[DFT (PBEsol)] ZrTaC2 [P4/mmm]: elastic stiffness coefficient c13 = 115.6 GPa, elastic stiffness coefficient c33 = 644.6 GPa, elastic stiffness coefficient c44 = 181.9 GPa, Hill-averaged Poisson ratio = 0.210, polycrystalline longitudinal sound velocity = 7.345 km/s, transverse elastic wave velocity in the polycrystal = 4.447 km/s
[DFT (PBE)] ilmenite-type MnGeO3 [R-3]: maximum local spin moment = 4.762 μB; vs lab value: ordered moment 4.6 μB (for Mn, at 4.2 K, by neutron diffraction, on a powder)